First-principles data

Q: What does HSE06 give for the Sc3AsTe2(010) surface (space group C2/c) (film thickness 18.0 Å)?
A: The calculated band-gap energy is 0.00 eV.

Q: What does PBEsol give for ZrSeS (space group Imma)?
A: The calculated band-gap energy is 0.00 eV.
In experiments on ZrSeS (alloy, P-3m1), the band gap is 1.32 eV (optical absorption).

Task: estimate the HISS result for a thin (11-20)-oriented layer of KCuTe (ca. 11 Å thick, in the ordered crystal's own setting, outermost K sites occupied by Rb).
Answer: calculated band-gap energy 2.47 eV

Q: What does r2SCAN give for La2Co3Ir3Rh4 (space group Imm2)?
A: The calculated band-gap energy is 0.00 eV.

Q: What does HSE06 give for the (100) surface of CoGa2 (space group I4/mmm) (7.9 Å film)?
A: The calculated band-gap energy is 0.00 eV.

Task: estimate the WC result for the Zr8N3O2(110) surface (space group C2/m) (film thickness 16.5 Å).
Answer: calculated band-gap energy 0.00 eV

Q: What does HISS give for the Ba3LaAg4(110) surface (space group P4/mmm) (film thickness 8.3 Å)?
A: The calculated band-gap energy is 0.00 eV.

Task: estimate the HSE12s result for the Cd6S2Se3Te(10-10) surface (space group P31m) (film thickness 12.9 Å).
Answer: calculated band-gap energy 2.30 eV

Task: estimate the HSE12+SOC result for HfTa2MoC4 (space group C2/m).
Answer: calculated band-gap energy 0.00 eV

Task: estimate the HSE06 result for a (110) film of HfTi2Se (about 10 Å thick (on the ordered crystal's own axes), with Mn for the outermost Ti) (remark: doubtful).
Answer: calculated band-gap energy 0.00 eV

Task: estimate the HSE06 result for the (11-20) surface of Cd2In2O5 (space group R3m) (5.3 Å film).
Answer: calculated band-gap energy 1.84 eV

Q: What does HSE06 give for the CdZn3O4(100) surface (space group I-42m) (film thickness 9.4 Å)?
A: The calculated band-gap energy is 1.41 eV.
Experiment gives CdZn3O4 (alloy, P63mc) a band gap of 2.46 eV (film, near-band-edge luminescence).

Task: estimate the MS2 result for Nb3GaC (space group Cmcm).
Answer: calculated band-gap energy 0.00 eV

Q: What does optB86b-vdW give for the wurtzite manganese telluride(11-20) surface (film thickness 6.6 Å) (remark: not the ground state)?
A: The calculated band-gap energy is 0.00 eV.
In experiments on MnTe (P63mc), the band gap is 2.4 eV (film, UV-Vis absorption).

Q: What does HSE06 give for Ta3S4 (space group P63/m)?
A: The calculated band-gap energy is 0.00 eV.

Task: estimate the HSE06 result for Ca2ZnNSb (space group P4/mmm).
Answer: calculated band-gap energy 0.00 eV

Task: estimate the HSE06 result for the (010) surface of monoclinic Cu2SiS3 (space group Cc) (5.5 Å film).
Answer: calculated band-gap energy 0.53 eV
Experimentally, bulk Cu2SiS3 (Cc) has a band gap of 2.56 eV (powder).

Q: What does HISS give for the (110) surface of InGaAlP3 (space group Cmc21) (11.6 Å film)?
A: The calculated band-gap energy is 2.58 eV.

Task: estimate the PBEsol result for the Ti2Ta2Nb2C3(001) surface (space group C2/m) (film thickness 14.5 Å).
Answer: calculated band-gap energy 0.00 eV

Task: estimate the PBEsol result for Sc6NiGa5 (space group Cmmm).
Answer: calculated band-gap energy 0.00 eV

Task: estimate the r2SCAN result for a (0001) film of La2Pd6P (about 11 Å thick (on the ordered crystal's own axes)).
Answer: calculated band-gap energy 0.00 eV

Q: What does mBJ give for Ca3MgS2O2 (space group Cmmm)?
A: The calculated band-gap energy is 3.37 eV.

Q: What does SG4 give for the Sr2SnS3(001) surface (space group C2/c) (film thickness 7.9 Å)?
A: The calculated band-gap energy is 2.09 eV.

Q: What does r2SCAN give for the (101) surface of AgAl4 (space group I4/mmm) (8.5 Å film)?
A: The calculated band-gap energy is 0.00 eV.

Task: estimate the r2SCAN result for the K2CdSnS4(100) surface (space group C2) (film thickness 10.6 Å).
Answer: calculated band-gap energy 2.30 eV
Measurements on bulk K2CdSnS4 (monoclinic) find a band gap of 2.2 eV.

Task: estimate the HSE06 result for Pd6CdGa (space group P-6m2).
Answer: calculated band-gap energy 0.00 eV

Task: estimate the HSE12s result for a two-dimensional structure of Sn3Se4 (space group R-3m) (layer count 2).
Answer: calculated band-gap energy 0.00 eV

Task: estimate the HSE06+D3 result for a two-dimensional structure of Bi2Sb4SeTe8 (space group Cm) (layer count 2).
Answer: calculated band-gap energy 0.82 eV

Task: estimate the HSE06+D3 result for InSbS3 (space group C2/m).
Answer: calculated band-gap energy 1.76 eV

Task: estimate the HSE06 result for the Li2RaGeSe4(100) surface (space group I-42m) (film thickness 10.5 Å).
Answer: calculated band-gap energy 2.70 eV

Q: What does r2SCAN give for the TiNiAl2(11-20) surface (space group P3m1) (film thickness 8.4 Å)?
A: The calculated band-gap energy is 0.00 eV.

Task: estimate the vdW-DF2 result for Mg2Cd3STe4 (space group Imm2).
Answer: calculated band-gap energy 0.79 eV